First-principles data

- NaLi2LaBi2 (P-3m1): r²SCAN hole mass (harmonic mean over directions) 0.271 m_e
- Cr3N2 (R-3m), -0.8% uniaxial strain parallel to [1-100]: PBEsol+DMFT largest lasting moment of a d shell in the paramagnet 0.291 μB, largest instantaneous moment of a d shell 1.955 μB, mass enhancement of the quasiparticles 1.391
- LiHg2TlSe4 (I-42m): optB88-vdW elastic constant C44 16.37 GPa, highest zone-centre vibration of the computed cell 340.4 cm⁻¹, Poisson's ratio (Hill average) 0.367, longitudinal speed of sound in a polycrystal 2.731 km/s, transverse speed of sound in a polycrystal 1.253 km/s, elastic Debye temperature 135.9 K
- CaCu4P2 (R-3m): LDA calculated band gap 0.00 eV
- KYS2 (R-3m), under biaxial strain of +1% in the (11-20) plane: DD-r2SCANH calculated band gap 4.13 eV; vs experimental value: KYS2 (R-3m): optical gap = 4.01 eV (at room temperature, from photoluminescence excitation spectra, on an Eu-doped single crystal)
- Cr4Ru (I4/m): GGA-PBEsol density of states within about 0.2 eV of the Fermi level 1.145 states/eV per atom
- SbAsO4 (I4_1/a): GGA-PBEsol energy of formation -1.29 eV/atom
- AsTeF (P6_3mc): DD-PBE0 calculated smallest direct gap 1.737 eV
- KAlTe2 (C2/c): r2SCAN+D3(BJ) energy of formation -0.93 eV/atom
- ordered In0.4Sc0.6N (R3m): r²SCAN mean electron mass 0.26 m_e
- CoNi2RhAl4 (Pmmm): HSE volume 12.0 Å³/atom
- CsO4Br (F-43m): LDA (remark: doubtful) hole mass (harmonic mean over directions) 2.254 m_e